Q: What does DFT (PBEsol) give for tetragonal Sc<sub>2</sub>HfWO (#123) (remark: without LO-TO splitting)?
A: The top optical phonon is 532 cm-1.

Task: estimate the DFT-LDA result for cubic TaGe (#225) (remark: without LO-TO splitting).
Answer: top optical phonon 249 cm-1

Q: What does rVV10 give for trigonal InPbCrF<sub>6</sub> (#143) (remark: without LO-TO splitting)?
A: The top optical phonon is 487 cm-1.

Task: estimate the vdW-DF result for monoclinic NaAuSe<sub>2</sub> (#12) (remark: doubtful: it relaxed to a cell whose proportions differ from the given one's by over 8%; without LO-TO splitting).
Answer: top optical phonon 200 cm-1
Experimentally, NaAuSe2 (P21/c) has a highest zone-centre phonon of 236 cm⁻¹ (powder, far-IR absorption).

Task: estimate the r2SCAN meta-GGA result for SrO2 (Cmcm) (+0.75% uniaxial strain along [001]) (remark: without LO-TO splitting).
Answer: top optical phonon 890 cm-1
When unstrained SrO2 (I4/mmm) is measured, the highest zone-centre phonon is 865 cm⁻¹ (powder, Raman).

Task: estimate the DFT (PBEsol) result for tetragonal YZnNiPb<sub>2</sub> (#119) (remark: without LO-TO splitting).
Answer: top optical phonon 176 cm-1

Q: What does DFT-LDA give for 2H-zinc sulfide (shear strain of +4.5% between the [1-100] and [0001] directions) (remark: without LO-TO splitting)?
A: The top optical phonon is 350 cm-1.
As measured, unstrained ZnS (F-43m) has a highest zone-centre phonon of 277 cm⁻¹ (Raman scattering at room temperature).

Q: What does HSE06 hybrid DFT give for trigonal InSnSb (#156) (at the lattice parameters of AuSnSb) (remark: without LO-TO splitting)?
A: The top optical phonon is 147 cm-1.

Q: What does r2SCAN meta-GGA give for hexagonal YTlSSe (#187) (remark: without LO-TO splitting)?
A: The top optical phonon is 286 cm-1.

Task: estimate the r2SCAN meta-GGA result for monoclinic barium bismuthate (#12) (under biaxial strain of -2% in the (001) plane) (remark: without LO-TO splitting).
Answer: top optical phonon 538 cm-1
Experimentally, unstrained BaBiO3 (breathing-distorted perovskite, C2/m) has a highest zone-centre phonon of 565 cm⁻¹ (Raman scattering).

Q: What does DFT (PBEsol) give for orthorhombic Si<sub>3</sub>Se<sub>4</sub> (#55) (remark: without LO-TO splitting)?
A: The top optical phonon is 381 cm-1.

Q: What does HSE06 hybrid DFT give for Bi1 La1 O6 Zr1 (P312) (remark: without LO-TO splitting)?
A: The top optical phonon is 637 cm-1.

Q: What does DFT (PBEsol) give for monoclinic Ag<sub>2</sub>LuGaSe<sub>2</sub>Te<sub>2</sub> (#5) (remark: without LO-TO splitting)?
A: The top optical phonon is 219 cm-1.

Task: estimate the HSE06 hybrid DFT result for trigonal ordered Mg<sub>0.5</sub>Hg<sub>0.5</sub>S (#156) (+2.25% strain along [1-100], no Poisson relaxation) (remark: without LO-TO splitting).
Answer: top optical phonon 350 cm-1

Q: What does DFT-LDA give for TaCo2Al (P4/mmm) (remark: without LO-TO splitting)?
A: The top optical phonon is 357 cm-1.

Task: estimate the DFT (PBEsol) result for SrSe2 (C2/c) (remark: without LO-TO splitting).
Answer: top optical phonon 218 cm-1

Q: What does PET-OMAD-S (machine-learned potential) give for tetragonal InAl<sub>2</sub>P<sub>2</sub>As (#119) (remark: without LO-TO splitting)?
A: The top optical phonon is 412 cm-1.

Task: estimate the r2SCAN meta-GGA result for In5As2Sb3 (R3m) (+1.5% biaxial strain in the (11-20) plane) (remark: without LO-TO splitting).
Answer: top optical phonon 203 cm-1

Q: What does DFT (PBEsol) give for monoclinic Bi<sub>2</sub>Te<sub>2</sub>O<sub>7</sub> (#12) (remark: without LO-TO splitting)?
A: The top optical phonon is 673 cm-1.

Task: estimate the N12 result for pyrite-type SnO2 (Pa-3) (+0.5% uniaxial strain along [111]) (remark: without LO-TO splitting).
Answer: top optical phonon 638 cm-1
Experimentally, unstrained SnO2 (rutile, P42/mnm) has a highest zone-centre phonon of 779.5 cm⁻¹ (powder, 80 K, Raman spectroscopy).

Task: estimate the r2SCAN meta-GGA result for tetragonal AgHI<sub>2</sub> (#140) (at the lattice parameters of KHI<sub>2</sub>) (remark: without LO-TO splitting).
Answer: top optical phonon 664 cm-1

Task: estimate the r2SCAN meta-GGA result for tetragonal ordered Cd<sub>0.2</sub>Mg<sub>0.8</sub>O (#119) (remark: without LO-TO splitting).
Answer: top optical phonon 659 cm-1

Q: What does DFT (PBEsol) give for cubic Ca<sub>3</sub>MgN (#221) (remark: without LO-TO splitting)?
A: The top optical phonon is 260 cm-1.

Task: estimate the HSE06 hybrid DFT result for tetragonal LaRuCuB<sub>2</sub> (#119) (remark: without LO-TO splitting).
Answer: top optical phonon 550 cm-1